Computed values

formula; space group; case; theory; result; experimental value
CrMoB2; Amm2, #38; -; DFT-r2SCAN; "unit-cell parameter a 2.999 Å; lattice parameter b 3.043 Å; c-axis lattice parameter 8.187 Å; mass per unit volume 7.537 g cm⁻³; nearest-neighbor distance averaged over all atoms 2.023 Å"; -
neptunium trichloride; P63/m, #176; uniaxial [0001] strain of +1.5%; DFT-PBEsol; "unit-cell parameter a 7.238 Å; c-axis lattice parameter 4.257 Å; mass per unit volume 5.904 g cm⁻³; nearest-neighbor distance averaged over all atoms 2.852 Å; minimum distance from Cl to its nearest neighbors 2.852 Å; longest Cl bond length in the first coordination shell 2.864 Å"; "unstrained NpCl3 (P63/m): density = 5.58 g/cm³; unstrained NpCl3 (hexagonal, P63/m): a = 7.42, c = 4.282 Å"
HfZr4N5; I4/mmm; -1.2% biaxial strain in the (001) plane; DFT-r2SCAN; "unit-cell parameter a 3.191 Å; c-axis lattice parameter 23.05 Å; mass per unit volume 8.680 g cm⁻³; nearest-neighbor distance averaged over all atoms 2.252 Å; minimum distance from N to its nearest neighbors 2.241 Å; longest N bond length in the first coordination shell 2.335 Å"; -
Cd2Hg3Se2TeS2; Pm, #6; pressurized to 4.5 GPa; DFT-r2SCAN; "unit-cell parameter a 7.358 Å; lattice parameter b 4.219 Å; c-axis lattice parameter 17.21 Å; mass per unit volume 7.393 g cm⁻³; nearest-neighbor distance averaged over all atoms 2.531 Å; minimum distance from Te to its nearest neighbors 2.714 Å"; -
In5N3P2; R3m, #160; -; DFT-r2SCAN; "unit-cell parameter a 3.770 Å; c-axis lattice parameter 47.02 Å; mass per unit volume 5.837 g cm⁻³; nearest-neighbor distance averaged over all atoms 2.262 Å"; -
CuNbMo14; Cmmm, #65; pressurized to 4 GPa; DFT-r2SCAN; "unit-cell parameter a 6.277 Å; lattice parameter b 8.869 Å; c-axis lattice parameter 8.848 Å; mass per unit volume 10.11 g cm⁻³; nearest-neighbor distance averaged over all atoms 2.692 Å; minimum distance from Mo to its nearest neighbors 2.680 Å"; -
Co4Ni5Pt; Amm2, #38; -; DFT-PBEsol; "unit-cell parameter a 3.508 Å; lattice parameter b 3.506 Å; c-axis lattice parameter 17.77 Å; mass per unit volume 11.00 g cm⁻³; nearest-neighbor distance averaged over all atoms 2.454 Å"; -
RuGaCl6; R-3, #148; (0001) in-plane biaxial strain of -1.5%; DFT-HSE06; "unit-cell parameter a 5.932 Å; c-axis lattice parameter 16.21 Å; mass per unit volume 3.867 g cm⁻³; nearest-neighbor distance averaged over all atoms 2.366 Å; minimum distance from Ga to its nearest neighbors 2.388 Å; longest Ga bond length in the first coordination shell 2.388 Å"; -
TiHfZrTaSe8; Cm, #8; -; r2SCAN+D3(BJ); "unit-cell parameter a 13.87 Å; lattice parameter b 3.634 Å; c-axis lattice parameter 12.63 Å; mass per unit volume 6.635 g cm⁻³; nearest-neighbor distance averaged over all atoms 2.593 Å; lattice angle β of the conventional cell 117.3 degrees"; -
GaAl5As6; Pmm2, #25; (001) in-plane biaxial strain of +1.2%; DFT-PBEsol; "unit-cell parameter a 4.067 Å; lattice parameter b 12.20 Å; c-axis lattice parameter 5.599 Å; mass per unit volume 3.909 g cm⁻³; nearest-neighbor distance averaged over all atoms 2.468 Å; minimum distance from Al to its nearest neighbors 2.467 Å"; -
Pt2Al3; P-3m1, #164; uniaxial [11-20] strain of -2%; DFT-r2SCAN; "unit-cell parameter a 4.213 Å; c-axis lattice parameter 5.210 Å; mass per unit volume 9.906 g cm⁻³; nearest-neighbor distance averaged over all atoms 2.508 Å; minimum distance from Pt to its nearest neighbors 2.497 Å; longest Pt bond length in the first coordination shell 3.009 Å"; "unstrained Pt2Al3 (hexagonal, P-3m1): a = 4.209 Å; unstrained Pt2Al3 (phase not stated): density = 9.862 g/cm³ (phase stable below 1794 K, X-ray)"
ordered Zr0.75Ti0.25O2; I-42m, #121; -; DFT-HSE06; "unit-cell parameter a 5.028 Å; c-axis lattice parameter 10.42 Å; mass per unit volume 5.664 g cm⁻³; nearest-neighbor distance averaged over all atoms 1.976 Å; minimum distance from Ti to its nearest neighbors 1.844 Å; longest Ti bond length in the first coordination shell 1.844 Å"; -
Ti2Pd3NiGe3; Amm2; -1.5% biaxial strain in the (001) plane; DFT-r2SCAN; "unit-cell parameter a 3.651 Å; lattice parameter b 11.12 Å; c-axis lattice parameter 6.611 Å; mass per unit volume 8.557 g cm⁻³; nearest-neighbor distance averaged over all atoms 2.528 Å; minimum distance from Ge to its nearest neighbors 2.449 Å"; -
sulfur trioxide; P21/c, #14; (001) in-plane biaxial strain of +1%; r2SCAN+D3(BJ); "unit-cell parameter a 6.093 Å; lattice parameter b 4.077 Å; c-axis lattice parameter 8.806 Å; mass per unit volume 2.593 g cm⁻³; nearest-neighbor distance averaged over all atoms 1.458 Å; minimum distance from O to its nearest neighbors 1.401 Å"; "SO3 (P21/c): a = 6.2, b = 4.06, c = 9.31 Å (X-ray diffraction, on the paper's own axes); unstrained SO3 (asbestos-like form, P21/c): density = 2.42 g/cm³"
HfSn2TiS8; C2/m, #12; (001) in-plane biaxial strain of +3.6%; DFT-HSE06; "unit-cell parameter a 12.89 Å; lattice parameter b 7.587 Å; c-axis lattice parameter 7.126 Å; mass per unit volume 4.177 g cm⁻³; nearest-neighbor distance averaged over all atoms 2.507 Å; minimum distance from Ti to its nearest neighbors 2.450 Å"; -
MgHgSe2; R3m; -; DFT-r2SCAN; "unit-cell parameter a 4.303 Å; c-axis lattice parameter 20.86 Å; mass per unit volume 5.702 g cm⁻³; nearest-neighbor distance averaged over all atoms 2.603 Å"; -
SrCu2GeSb2; P-3m1, #164; -; DFT-r2SCAN; "unit-cell parameter a 4.525 Å; c-axis lattice parameter 7.680 Å; mass per unit volume 6.474 g cm⁻³; nearest-neighbor distance averaged over all atoms 2.819 Å; minimum distance from Sr to its nearest neighbors 3.341 Å; longest Sr bond length in the first coordination shell 3.840 Å"; -
ZrNb3Si2; Fmm2, #42; (010) in-plane biaxial strain of +1%; DFT-r2SCAN; "unit-cell parameter a 5.206 Å; lattice parameter b 8.907 Å; c-axis lattice parameter 8.881 Å; mass per unit volume 6.873 g cm⁻³; nearest-neighbor distance averaged over all atoms 2.660 Å; minimum distance from Nb to its nearest neighbors 2.675 Å"; -
delta-WN; P-6m2; +3% uniaxial strain along [0001]; DFT-r2SCAN; "unit-cell parameter a 2.828 Å; c-axis lattice parameter 2.975 Å; mass per unit volume 15.95 g cm⁻³; nearest-neighbor distance averaged over all atoms 2.208 Å; minimum distance from W to its nearest neighbors 2.208 Å; longest W bond length in the first coordination shell 2.208 Å"; "unstrained WN (hexagonal, P-6m2): density = 15940 kg/m³; unstrained WN (simple hexagonal, P-6m2): a = 2.893, c = 2.826 Å (298 K)"
NaLi2Rh3S6; R-3; -0.8% uniaxial strain along [0001]; DFT-HSE06; "unit-cell parameter a 6.167 Å; c-axis lattice parameter 17.84 Å; mass per unit volume 4.561 g cm⁻³; nearest-neighbor distance averaged over all atoms 2.452 Å; minimum distance from S to its nearest neighbors 2.366 Å; longest S bond length in the first coordination shell 2.742 Å"; -
A15 Ta3Au; Pm-3n; -; DFT-PBEsol; "unit-cell parameter a 5.176 Å; mass per unit volume 17.71 g cm⁻³; nearest-neighbor distance averaged over all atoms 2.665 Å"; a = 5.222 Å (Cr3Si type)
InAl2P3; C2/m, #12; -; DFT-r2SCAN; "unit-cell parameter a 13.53 Å; lattice parameter b 3.942 Å; c-axis lattice parameter 11.33 Å; mass per unit volume 3.217 g cm⁻³; nearest-neighbor distance averaged over all atoms 2.325 Å; lattice angle β of the conventional cell 116.6 degrees"; -
HgZn4SeTe4; Cm, #8; -; DFT-HSE06; "unit-cell parameter a 22.57 Å; lattice parameter b 4.335 Å; c-axis lattice parameter 6.117 Å; mass per unit volume 6.057 g cm⁻³; nearest-neighbor distance averaged over all atoms 2.606 Å; lattice angle β of the conventional cell 105.6 degrees"; -
Ti12HfIn3; Imm2, #44; pressurized to 1.5 GPa; DFT-r2SCAN; "unit-cell parameter a 5.931 Å; lattice parameter b 9.515 Å; c-axis lattice parameter 10.19 Å; mass per unit volume 6.337 g cm⁻³; nearest-neighbor distance averaged over all atoms 2.902 Å; minimum distance from Hf to its nearest neighbors 2.923 Å"; -